Computed values

formula & symmetry & case & theory & V/N [Å3/atom] & measured \\
\hline
Au3TaTe4 & P-42m & +2% biaxial strain in the (001) plane & MACE-MPA-0 (machine-learned potential) & 32.2 & - \\
Ag3Cl5 & C2/m & +1% uniaxial strain along [010] & PET-OMat-S (machine-learned potential) & 27.2 & - \\
WN & P63mc & +1.6% biaxial strain in the (0001) plane & r2SCAN & 10.4 & unstrained WN (P-6m2): volume = 10.23 Å³/atom (diffraction) \\
W2HfSi2C5 & R3m, rhombohedral & - & r2SCAN & 12.5 & - \\
V6Ni3Pt intermetallic & Amm2, orthorhombic & pressurized to 8 GPa & r2SCAN & 12.1 & - \\
Ruddlesden-Popper Zr3Ba4S10 & I4/mmm, tetragonal & - & r2SCAN+SOC & 26.5 & - \\
In2Al7 intermetallic & P-31m, trigonal & - & SevenNet-0 (machine-learned potential) & 19.0 & - \\
4H-GeC & P63mc & -3% uniaxial strain along [0001] & GFN1-xTB (tight binding) & 12.2 & - \\
Ni2In intermetallic & Cmcm, orthorhombic & - & mBEEF & 13.4 & Ni2In (P63/mmc): volume = 12.97 Å³/atom (diffraction) \\
Pt3Ti2S4Se6 & P3m1, trigonal & pressurized to 2 GPa & r2SCAN+D3(BJ) & 19.7 & - \\
Rh (rhodium) & R-3m, rhombohedral & pressurized to 3 GPa & MEAM (force field) & 13.6 & Rh (Fm-3m) at ambient pressure: volume = 13.75 Å³/atom (diffraction) \\
SiZr2N & Immm & - & MACE-MPA-0 (machine-learned potential) & 15.7 & - \\
Zr2WTi2C5 & R3m & R3m order with 12% unlike pairs & PET-MAD-S 1.6 (machine-learned potential) & 11.3 & - \\
KAlTe2 (potassium aluminum telluride) & P42/m, tetragonal & - & HSE06 & 49.7 & - \\
Ga3InN2As2 & Cm, monoclinic & pressurized to 3 GPa & r2SCAN & 17.2 & - \\
C5H4F2OS2 & C2/c, monoclinic & (100) in-plane biaxial strain of +1% & HSE06+D3 & 13.4 & - \\
BaCu2O2 (barium copper oxide) & I41/amd, tetragonal & - & HSE06 & 16.7 & volume = 16.48 Å³/atom (diffraction) \\
Ni3Au8 intermetallic & C2/m, monoclinic & - & SevenNet-0 (machine-learned potential) & 16.3 & - \\
SiSn & Pm-3m & - & PET-OMat-S (machine-learned potential) & 21.5 & - \\
CdTe (cadmium telluride) & P-3m1, trigonal & - & HSE06+D3(BJ) & 31.7 & CdTe (F-43m): volume = 34.01 Å³/atom (diffraction) \\
ReMo2S4Se2 & Cm, monoclinic & (001) in-plane biaxial strain of -0.75% & r2SCAN+D3(BJ) & 18.6 & - \\
InGeS3 & C2/m, monoclinic & pressurized to 1.5 GPa & r2SCAN+D3(BJ) & 21.7 & - \\
NaTbO2 (sodium terbium oxide) & Imma, orthorhombic & - & SevenNet-0 (machine-learned potential) & 13.8 & - \\
Ge2H6O2S & Cmcm, orthorhombic & under uniaxial strain of -0.75% in the [010] direction & HSE06+D3 & 14.4 & - \\